* B2 TiOs [Pm-3m]: DFT-PBEsol Poisson's ratio (Hill average) 0.276, longitudinal speed of sound in a polycrystal 5.787 km/s, transverse speed of sound in a polycrystal 3.220 km/s, elastic Debye temperature 439.5 K
* Ag [Fm-3m]: DFT-PBE mean Fermi velocity 13.90 10⁵ m/s, shear modulus (Hill average) 27.88 GPa, Young's modulus (Hill average) 75.90 GPa, elastic constant C11 111.4 GPa, elastic constant C12 81.28 GPa, elastic constant C44 42.09 GPa; vs experiment: shear modulus 28 GPa (approximate), Young's modulus 76 GPa (fcc), C11 119 GPa (single crystal), C12 93.4 GPa (fcc, 298 K), C44 45.4 GPa (cubic, 298 K)
* CaGa [#63]: DFT-PBEsol density of states within about 0.2 eV of the Fermi level 0.465 states/eV per atom, mean Fermi velocity 5.497 10⁵ m/s, shear modulus (Hill average) 27.65 GPa, Young's modulus (Hill average) 67.43 GPa, Poisson's ratio (Hill average) 0.219, longitudinal speed of sound in a polycrystal 4.571 km/s
* CdPbSe2 [#115]: GLLB-SC hole mass (harmonic mean over directions) 0.733 m_e
* orthorhombic FeSe2, under uniaxial strain of -2% in the [001] direction: DFT-PBEsol volume 15.8 Å³/atom; vs experiment: unstrained FeSe2 (Pnnm): volume 16.58 Å³/atom (diffraction)
* K2PdBr4 [P4/mmm], +3% uniaxial strain along [001], other dimensions held: SCAN (remark: doubtful) hole mass (harmonic mean over directions) 3.640 m_e
* anti-CdI2-type Ti2O [#164]: CHGNet 0.3.0 (machine-learned potential) volume 12.5 Å³/atom
* rocksalt PbTe [#225]: DFT-PBEsol hole mass (harmonic mean over directions) 0.100 m_e, shear modulus (Hill average) 27.32 GPa, Young's modulus (Hill average) 68.18 GPa, elastic constant C11 126.5 GPa, elastic constant C12 4.31 GPa; vs experiment: hole mass 0.2 m_e (halite, 300 K), shear modulus 23.1 GPa, Young's modulus 54.1 GPa (300 K, from measured sound speeds, ultrasonic pulse-echo), C11 107.2 GPa (single crystal, 298 K, adiabatic), C12 7.7 GPa (300 K)
* ZrPtSi [#216]: GW (G₀W₀@PBE) theoretical smallest direct gap 2.455 eV
* MoSiC2 [#160]: DFT-PBE density of states within about 0.2 eV of the Fermi level 0.389 states/eV per atom, mean Fermi velocity 3.072 10⁵ m/s
* TiSe2 [#141]: DFT (LDA) (remark: doubtful) density of states within about 0.2 eV of the Fermi level 0.396 states/eV per atom
* Ba3SrCl8 [Pm-3m]: PET-OMAD-S (machine-learned potential) energy of formation -2.59 eV/atom